We ran r²SCAN on Mn5Co6Ga in Cmmm and found that its magnetic moment on the gallium atom is -0.10 Bohr magnetons.
When LaCo4Sn6 in I-42m is calculated with r²SCAN, the magnetic moment on the cobalt atom is 0.64 Bohr magnetons.
We ran r2SCAN+U on rhombohedral MnCaNa2F6 in R3, #146 and found that its magnetic moment on the manganese atom is 4.26 Bohr magnetons.
When tetragonal VFr2Cl6 in I4/mmm, #139 is calculated with r2SCAN+U+rVV10, the magnetic moment on the vanadium atom is 0.97 Bohr magnetons.
We ran r²SCAN on La5Ge2Sb in I4/mcm and found that its magnetic moment on the germanium atom is -0.05 Bohr magnetons.
When rhombohedral Mn12LaC6 in R-3m, #166 is calculated with r²SCAN, the magnetic moment on the lanthanum atom is -0.10 Bohr magnetons and the magnetic moment on the carbon atom is 0.09 Bohr magnetons.
When rhombohedral NpAc3K4Te8 in R-3m, #166 is calculated with r2SCAN+rVV10, the magnetic moment on the neptunium atom is 3.87 Bohr magnetons.
We ran r2SCAN+U on rhombohedral V6FeSb3O24 in R3, #146 and found that its magnetic moment on the iron atom is 4.02 Bohr magnetons.
When monoclinic KGdP2O7·2H2O in P21/c, #14 is calculated with r²SCAN, the magnetic moment on the gadolinium atom is 6.87 Bohr magnetons.
We ran r²SCAN on monoclinic UAg2K2S4 in C2/m, #12 and found that its magnetic moment on the uranium atom is 1.96 Bohr magnetons.
When rhombohedral UScMg2O6 in R3, #146 is calculated with r2SCAN+U, the magnetic moment on the uranium atom is 0.91 Bohr magnetons.
We ran r²SCAN on K2Mn2US6 in C2/m and found that its magnetic moment on the manganese atom is 4.03 Bohr magnetons and its magnetic moment on the uranium atom is 1.42 Bohr magnetons.
When MnCmSe3 in Cmcm is calculated with r²SCAN, the magnetic moment on the manganese atom is 3.99 Bohr magnetons and the magnetic moment per Cm site is 6.80 Bohr magnetons.
We ran r²SCAN on Zr2FeIr in P4/mmm and found that its magnetic moment on the zirconium atom is -0.27 Bohr magnetons, its magnetic moment on the iron atom is 1.82 Bohr magnetons and its magnetic moment on the iridium atom is 0.17 Bohr magnetons.
We ran r²SCAN on Heusler AlTaCo2 and found that its magnetic moment on the cobalt atom is 1.18 Bohr magnetons and its magnetic moment on the tantalum atom is -0.09 Bohr magnetons. Experiment gives it an ordered moment of 0.75 μB (for Co).
When tetragonal Pt3Pd12Ni in P4/mmm, #123 is calculated with r²SCAN, the magnetic moment on the nickel atom is 1.16 Bohr magnetons.
We ran r²SCAN on CeGdO2S in P3m1 and found that its magnetic moment on the cerium atom is -0.90 Bohr magnetons and its magnetic moment on the gadolinium atom is 6.86 Bohr magnetons.
When triclinic NiPb2CsCl8 in P-1, #2 is calculated with r2SCAN+U+rVV10, the magnetic moment on the nickel atom is 1.41 Bohr magnetons.
We ran r²SCAN on BaCa2MgRh in P4/mmm and found that its magnetic moment on the barium atom is 0.15 Bohr magnetons and its magnetic moment on the rhodium atom is 0.08 Bohr magnetons.
When monoclinic Pu3AgK4S8 in C2/m, #12 is calculated with r2SCAN+rVV10, the magnetic moment on the silver atom is -0.05 Bohr magnetons.
We ran r²SCAN on rhombohedral Ni17Y2 in R-3m, #166 and found that its magnetic moment on the yttrium atom is -0.09 Bohr magnetons.
We ran r²SCAN on cubic Cr2MnSe4 in Fd-3m, #227 and found that its magnetic moment on the manganese atom is 4.24 Bohr magnetons, its magnetic moment on the chromium atom is 3.05 Bohr magnetons and its magnetic moment on the selenium atom is -0.09 Bohr magnetons.
When monoclinic RhNi3Co in C2/c, #15 is calculated with r²SCAN, the magnetic moment on the cobalt atom is 2.09 Bohr magnetons.
We ran r²SCAN on YRu2Ga2 in I4/mmm and found that its magnetic moment on the yttrium atom is -0.04 Bohr magnetons.